DFT results

corundum-type Mg4Nb2O9 was studied in HSEsol (remark: of the electrons alone, at long wavelengths), where its index of refraction equals 1.91 and its linear birefringence equals 0.0218.

cubic nickel oxide in Fm-3m, cubic was studied in RPBE, where its cell volume per atom equals 9.5 A^3/atom. When NiO (Fm-3m) is measured, the volume is 9.08 Å³/atom (diffraction).

6H-perovskite Ba3MgSb2O9 was studied in r2SCAN, corrected for spin-orbit coupling, where its theoretical smallest valence-to-conduction band separation at the same k-point equals 3.81 eV.

Within HSE06+D3, cubic intermetallic Fe2MnGa in Fm-3m, cubic is found to have a cell volume per atom of 13.3 A^3/atom.

Within revTPSS, zinc-blende HgSe in F-43m is found to have a longitudinal sound speed of 2.84 km/s, a shear sound velocity of 1.29 km/s and a Debye characteristic temperature of 137 K. In the lab, it shows a Debye temperature of 151 K (zincblende, from elastic constants, low-temperature limit).

Within LDA, santarosaite (copper metaborate) is found to have an electronic dielectric constant of 6.07.

Within PBE0, cubic cobalt disulfide in Pa-3, cubic is found to have an E_f of -0.50 eV per atom. As measured, it has a formation enthalpy of -33.5 kcal/mol (298 K).

Within HISS, spinel CdIn2O4 in Fd-3m (on the r2SCAN structure) is found to have a theoretical bandgap of 3.46 eV.

Within BLYP, NaSmP2S6 in P21/c is found to have a cell parameter a of 12.436 angstrom, a b of 7.504 angstrom, a c-axis lattice parameter of 11.415 angstrom and a crystallographic angle β of 110.18 deg.

Within r2SCAN+D3, hcp cadmium is found to have a longitudinal sound speed of 3.22 km/s, a shear sound velocity of 1.75 km/s and a Debye characteristic temperature of 202 K. Experiment gives it a longitudinal speed of sound of 2800 m/s (typical value), a transverse speed of sound of 1500 m/s (from measured elastic properties) and a Debye temperature of 165 K (calorimetric, high-temperature value, T > theta/5).

zinc blende copper(I) chloride in F-43m, cubic was studied in r2SCAN+rVV10, where its atomization energy per atom equals 3.30 eV per atom. As measured, it has a cohesive energy of 143 kcal/mol.

Within r2SCANh, tetragonal manganese distannide in I4/mcm, tetragonal is found to have a spin contribution to the Mn magnetic moment of 3.89 μ_B. Experimentally, it has an ordered moment of 2.36 μB (CuAl2 (C16) type, for Mn, 77 K, neutron diffraction).